formula & space group & case & lab value & theory & result \\
\hline
Mo4 S5 Se3 & Pm & - & - & rVV10 & theoretical density 5.431 g/cc; mean nearest-neighbour distance 2.472 angstrom; cell length a 5.953 angstrom; unit-cell parameter b 3.267 angstrom; unit cell dimension c 12.28 angstrom; ∠(a, c) of the conventional cell 90.39 deg \\
cubic perovskite CsPbCl$_{3}$ & - & - & volume 35.22 Å³/atom (diffraction) & PBEsol & volume per atom 35.4 Å³/atom \\
Co1 Zn5 & R32 & - & - & r²SCAN & cell length a 4.577 angstrom; unit cell dimension c 12.79 angstrom; theoretical density 8.286 g/cc; mean nearest-neighbour distance 2.595 angstrom \\
S5 Te1 Zn6 & Cm & +2% uniaxial deformation along [010], cell otherwise fixed & - & optPBE-vdW & calculated min. direct gap 0.848 eV \\
Hg1 S1 Se1 Zn1 & P3m1 & - & - & r²SCAN & calculated min. direct gap 0.258 eV \\
In1 Pd1 & P6/mmm & - & - & r²SCAN & volume per atom 20.3 Å³/atom \\
Cs3 F1 O4 Se1 & P$\bar{4}$3m & constrained to the Cs$_{3}$TeO$_{4}$F lattice & - & SevenNet-0 (machine-learned potential) & lowest ω$_{opt}$(Γ) (< 0 if imaginary) 28.82 cm-1 \\
LaTaO4 & I41/a & at 1.5 GPa & - & r²SCAN & cell length a 5.391 angstrom; unit cell dimension c 11.54 angstrom; theoretical density 7.604 g/cc; mean nearest-neighbour distance 1.973 angstrom; avg. NN distance at the Ta site (4 neighbors) 1.868 angstrom \\
CdHg4SSe4 & I-4m2 & - & - & HSE06 & volume per atom 28.7 Å³/atom \\
K2Na2SnO4 & C2/m & on the lattice of K2Na2PbO4 & - & HSE06 & lowest ω$_{opt}$(Γ) (< 0 if imaginary) 71.43 cm-1 \\
Pb1 S4 Sc2 & R$\bar{3}$m & - & Pb1 S4 Sc2 (Pnma): volume 21.40 Å³/atom (diffraction) & r2SCAN+rVV10+SOC & volume per atom 22.7 Å³/atom \\
Gd1 Na1 Se2 & R$\bar{3}$m & -1.6% biaxial strain parallel to (0001) & - & PBEsol & total magnetic moment per atom 1.75 Bohr magnetons per atom \\
Ga2 Ge3 La4 Sn3 & C2 & - & - & r²SCAN & lowest ω$_{opt}$(Γ) (< 0 if imaginary) -31.81 cm-1 \\
Ru2 V1 Zr1 & P4/mmm & - & - & PBEsol & compression modulus 225 GPa \\
Ag1 Al2 B6 & P6/mmm & - & - & HSE12s+SOC & electronic DOS in a window of about ±0.2 eV centered on the Fermi energy 0.128 states/eV per atom \\
La2Zn2AsSbO2 & P4mm & - & - & MACE-MPA-0 (machine-learned potential) & heat of formation -1.88 eV/atom \\
C1 Si1 & Pmm2 & - & C1 Si1 (R3m): volume 10.33 Å³/atom (diffraction) & r²SCAN & volume per atom 10.9 Å³/atom \\
Ag1 Au1 Sn1 & I4mm & - & - & SevenNet-0 (machine-learned potential) & volume per atom 20.6 Å³/atom \\
Ag3 La4 Zn1 & P4/mmm & external pressure of 8 GPa & - & revTPSS & electronic DOS in a window of about ±0.2 eV centered on the Fermi energy 1.026 states/eV per atom \\
Ti$_{2}$InC MAX phase & - & -1.5% strain applied along the [0001] axis & - & r2SCAN+SOC & volume per atom 14.8 Å³/atom \\
Pb1 Se3 Ti1 & P$\bar{1}$ & - & - & PBEsol & volume per atom 24.1 Å³/atom \\
Al3InSe4 & Pm-3m & +1.6% uniaxial strain along [110] & - & PET-MAD-S 1.6 (machine-learned potential) & lowest ω$_{opt}$(Γ) (< 0 if imaginary) 53.21 cm-1 \\
Al1 Au1 O2 & Pna2$_{1}$ & - & - & HSE06 & theoretical density 6.824 g/cc; mean nearest-neighbour distance 1.845 angstrom; cell length a 5.717 angstrom; unit-cell parameter b 7.894 angstrom; unit cell dimension c 5.520 angstrom; avg. NN distance at the Au site (4 neighbors) 2.443 angstrom \\
Cd1 Hg1 Se2 & P4/mmm & - & - & r2SCAN+SOC & volume per atom 23.2 Å³/atom \\
Ge2 Ti1 W1 & P$\bar{6}$m2 & - & - & vdW-DF3-opt2 & volume per atom 15.8 Å³/atom \\
GaAlN2 & P-4m2 & -0.8% biaxial strain in the (001) plane & - & PBEsol & volume per atom 10.8 Å³/atom \\
Cu3 Ge1 & Pm$\bar{3}$m & - & - & r²SCAN & heat of formation 0.03 eV/atom \\
3R beta-CuCNS & R3m & - & - & PET-OMAD-S (machine-learned potential) & elastic stiffness c44 8.92 GPa; isotropic Poisson ratio (VRH) 0.354; longitudinal sound velocity v$_{l}$ (polycrystalline) 5.018 km s⁻¹; transverse wave speed c$_{T}$ in a polycrystalline solid 2.383 km s⁻¹; Θ$_{D}$ (elastic) 313.0 K \\
Pb3 Se4 Sn2 Te1 & R3m & - & - & HSE06 & conduction-band effective mass 0.15 m₀ \\
Cd2 Hg2 Se5 Zn1 & R3m & - & - & r²SCAN & cell length a 4.280 angstrom; unit cell dimension c 52.69 angstrom; theoretical density 6.475 g/cc; mean nearest-neighbour distance 2.599 angstrom \\
Cs2ScBiTe4 & P2/m & - & - & AM05 & heat of formation -0.91 eV/atom \\
Ca2 Mg1 S3 & P$\bar{3}$m1 & - & - & r²SCAN & lowest ω$_{opt}$(Γ) (< 0 if imaginary) 128.2 cm-1; direction-averaged lattice contribution to the thermal conductivity at room temperature 9.093 W/mK; lattice thermal conductivity κ$_{⊥}$ (normal to c) at room temperature 8.351 W/mK; κ$_{L}$,c(300 K) 10.58 W/mK; direction-averaged lattice contribution to the thermal conductivity at room temperature with every element isotopically pure 9.418 W/mK \\